First-principles data

Compound; Space group; Case; Functional; Remark; Result; lab value
Au-Ag compound Au₂Ag₇; P6̄2m; (101̄0) surface plane, 13.7 Å slab; r2SCAN+SOC; -; D(E) averaged from about 0.2 eV below to about 0.2 eV above E_F 0.261 states/eV per atom; -
Pd-Cu-Ga compound Pd₃CuGa₂; P4/mmm; (110) surface plane, 8.9 Å slab; r2SCAN; -; D(E) averaged from about 0.2 eV below to about 0.2 eV above E_F 0.371 states/eV per atom; -
La3Pd2CuIn3; P-62m; (10-10) surface, 6.6 Å film; SG4; -; D(E) averaged from about 0.2 eV below to about 0.2 eV above E_F 0.743 states/eV per atom; -
Sc-Ni-Cu compound Sc₂NiCu₆; C2/m; -; PBEsol; -; D(E) averaged from about 0.2 eV below to about 0.2 eV above E_F 0.400 states/eV per atom; -
hafnium titanium carbide HfTi₄C₅; I4/m; (110) surface plane, 9.8 Å slab; PBEsol; -; D(E) averaged from about 0.2 eV below to about 0.2 eV above E_F 0.166 states/eV per atom; -
Pd-In compound Pd₂In₃; P4/mbm; (100) surface plane, 3.6 Å slab; PBEsol; doubtful; D(E) averaged from about 0.2 eV below to about 0.2 eV above E_F 0.596 states/eV per atom; -
Au-Ag compound Au₃Ag₄; C2/m; (100) surface plane, 12.3 Å slab; r2SCAN+rVV10; doubtful; D(E) averaged from about 0.2 eV below to about 0.2 eV above E_F 0.245 states/eV per atom; -
Pt4Pd5Zn4; I4/m; (110) surface, 20.5 Å film; HISS; -; D(E) averaged from about 0.2 eV below to about 0.2 eV above E_F 0.339 states/eV per atom; -
manganese cobalt oxide MnCoO₄; Imma; (110) surface plane, 4.0 Å slab; LDA; -; "D(E) averaged from about 0.2 eV below to about 0.2 eV above E_F 0.801 states/eV per atom; spin polarization around the Fermi energy 67.54 %; largest local spin magnetic moment μ_spin 2.207 μB"; -
Y-Au-Zn compound Y₃Au₂Zn; P4/mmm; (110) surface plane, 7.5 Å slab; HSEsol; doubtful; D(E) averaged from about 0.2 eV below to about 0.2 eV above E_F 0.772 states/eV per atom; -
cobalt silicide Co₂Si₃; P3̄m1; (0001) surface plane, 4.6 Å slab; HLE17; doubtful: a missing or small moment may come from starting with too little spin, or none; D(E) averaged from about 0.2 eV below to about 0.2 eV above E_F 0.662 states/eV per atom; -
Hf-Au compound HfAu₅; Cmmm; (010) surface plane, 6.0 Å slab; vdW-DF-C09; -; D(E) averaged from about 0.2 eV below to about 0.2 eV above E_F 0.793 states/eV per atom; -
Nb-W-Mo compound Nb₂W₃Mo₄; P3̄m1; (0001) surface plane, 16.6 Å slab; HISS+SOC; -; D(E) averaged from about 0.2 eV below to about 0.2 eV above E_F 0.426 states/eV per atom; -
Ru3CuAl2; P-3m1; (10-10) surface, 3.6 Å film; PBEsol; -; D(E) averaged from about 0.2 eV below to about 0.2 eV above E_F 1.344 states/eV per atom; -
Ag-Cu-Ga compound AgCuGa₄; P4/mmm; (101) surface plane, 6.8 Å slab; r2SCAN; -; D(E) averaged from about 0.2 eV below to about 0.2 eV above E_F 0.422 states/eV per atom; -
Mg-Ga compound Mg₅Ga₂; C2/c; (001) surface plane, 11.3 Å slab; MGGAC; -; D(E) averaged from about 0.2 eV below to about 0.2 eV above E_F 0.318 states/eV per atom; -
Ir-Co-Ni-Al compound IrCoNi₂Al₄; I4mm; -; BEEF-vdW; -; D(E) averaged from about 0.2 eV below to about 0.2 eV above E_F 0.538 states/eV per atom; -
Ba-Pd-Au compound BaPd₂Au; R3̄m; (101̄0) surface plane, 8.0 Å slab; r2SCAN+SOC; -; D(E) averaged from about 0.2 eV below to about 0.2 eV above E_F 0.433 states/eV per atom; -
V-Ru-Zn compound V₃Ru₄Zn; R3̄m; (112̄0) surface plane, 6.3 Å slab; HISS; -; D(E) averaged from about 0.2 eV below to about 0.2 eV above E_F 0.457 states/eV per atom; -
Mn-Pt-Pd compound Mn₂PtPd; Pmmm; -; PBEsol+SOC; not the ground state; "D(E) averaged from about 0.2 eV below to about 0.2 eV above E_F 0.486 states/eV per atom; largest local spin magnetic moment μ_spin 3.810 μB; maximum absolute local orbital moment 0.067 μB"; Mn2PtPd (alloy, P4/mmm): ordered moment 4.09 μB (for Mn, 296 K, neutron powder diffraction)
gold silver germanide Au₅Ag₄Ge; P4/mmm; (101) surface plane, 8.6 Å slab; PBEsol+D3(BJ); -; D(E) averaged from about 0.2 eV below to about 0.2 eV above E_F 0.325 states/eV per atom; -
La-Pd-Al compound LaPd₅Al₂; I4/mmm; (100) surface plane, 8.3 Å slab; PBEsol; -; D(E) averaged from about 0.2 eV below to about 0.2 eV above E_F 0.468 states/eV per atom; -
cobalt silicide Co₃Si; I4/mcm; -; PBEsol+SOC; -; "D(E) averaged from about 0.2 eV below to about 0.2 eV above E_F 1.334 states/eV per atom; largest local spin magnetic moment μ_spin 0.669 μB; maximum absolute local orbital moment 0.033 μB"; -
V-Mo compound V₃Mo; -; thin film exposing the (100) face, ~9 Å slab cut parallel to the {100} planes of the cubic parent structure; HSE06; -; D(E) averaged from about 0.2 eV below to about 0.2 eV above E_F 0.944 states/eV per atom; -
Ti₂Sc₂Ge₂N; I4/mmm; -; HSE06; -; D(E) averaged from about 0.2 eV below to about 0.2 eV above E_F 0.599 states/eV per atom; -
Pd-Cu-In compound Pd₃CuIn₂; P4/mmm; -; r2SCAN; -; D(E) averaged from about 0.2 eV below to about 0.2 eV above E_F 0.364 states/eV per atom; -
calcium indium oxide Ca₃InO; P6₃/mmc; (112̄0) surface plane, 10.2 Å slab; r2SCAN; -; D(E) averaged from about 0.2 eV below to about 0.2 eV above E_F 0.643 states/eV per atom; -
ruthenium palladium arsenide RuPdAs; F4̄3m; (110) surface plane, 12.1 Å slab; HSEsol+SOC; -; D(E) averaged from about 0.2 eV below to about 0.2 eV above E_F 0.467 states/eV per atom; -
Y-Pt-In compound Y₄PtIn₃; P4/mmm; (110) surface plane, 5.0 Å slab; PBEsol; -; D(E) averaged from about 0.2 eV below to about 0.2 eV above E_F 1.034 states/eV per atom; -
Lu-Cu-In compound Lu₂Cu₂In; P4/mbm; (100) surface plane, 10.9 Å slab; BEEF-vdW; -; D(E) averaged from about 0.2 eV below to about 0.2 eV above E_F 0.775 states/eV per atom; -
Nb₄TaSe₂S₂; C2/m; -; rev-vdW-DF2; -; D(E) averaged from about 0.2 eV below to about 0.2 eV above E_F 0.524 states/eV per atom; -
Mg-Y-Pt-Al compound MgYPt₄Al₂; -; thin film exposing the (112̄0) face, around 9 Å in thickness, indices relative to the ordered structure's axes, outermost Mg exchanged for Li; HSE06; -; D(E) averaged from about 0.2 eV below to about 0.2 eV above E_F 0.374 states/eV per atom; -